First-principles data

Q: What does PBEsol give for Zr63Mg (Im-3m, cubic)?
A: The volume per atom is 22.1 Å³ per atom.

Q: What does r²SCAN give for FeSr2N2 (P-1, triclinic)?
A: The volume per atom is 18.5 Å³ per atom.

Q: What does r²SCAN give for silver diphosphide (AgP2) (P2_1/c, monoclinic)?
A: The volume per atom is 18.9 Å³ per atom.
In experiments on it, the volume is 18.76 Å³/atom (diffraction).

Q: What does r²SCAN+D4 give for silicon monotelluride (SiTe) (Fmmm, orthorhombic)?
A: The volume per atom is 33.1 Å³ per atom.